1. ordered Hf₀.₇₅Zr₀.₂₅O₂ [I-42m], (001)-plane biaxial strain: +1%: r²SCAN mean electron mass 0.88 m_e
2. C₂H₈FN₄O₄P [Cc], uniaxial strain ∥ [001]: -0.5%: HSE06+D3 lattice constant a 6.557 Å, lattice constant b 6.969 Å, lattice constant c 16.25 Å, density 1.822 g/cm³, mean distance to the nearest neighbour 1.151 Å, shortest distance from F to its first shell of neighbours 1.572 Å; vs lab value: C2H8FN4O4P (Cc): a = 6.657, b = 6.995, c = 16.288 Å (single crystal, 119.8 K, single-crystal X-ray diffraction, on the paper's own axes)
3. Ge₇Se₆Te [C2/m], at 6 GPa: GAM volume 22.9 Å³/atom
4. Nb₃W₆Ta₂Mo [Immm], at 3 GPa: r²SCAN volume 16.4 Å³/atom
5. MoCd₆ [Fm-3m]: PET-OMat-S (machine-learned potential) energy of formation 0.13 eV/atom
6. YV₂Ru₃ [P4/mmm]: MACE-MPA-0 (machine-learned potential) elastic constant C44 51.02 GPa, Poisson's ratio (Hill average) 0.331, longitudinal speed of sound in a polycrystal 5.468 km/s, transverse speed of sound in a polycrystal 2.749 km/s, elastic Debye temperature 365.8 K
7. Ta₂NbW₅ [Cmmm]: PET-OMAD-S (machine-learned potential) energy of formation -0.06 eV/atom
8. V₆MnCo [Cmmm], (010)-plane biaxial strain: +0.75%: r²SCAN lattice constant a 5.850 Å, lattice constant b 17.33 Å, lattice constant c 5.850 Å, density 7.048 g/cm³, mean distance to the nearest neighbour 2.512 Å, shortest distance from Co to its first shell of neighbours 2.528 Å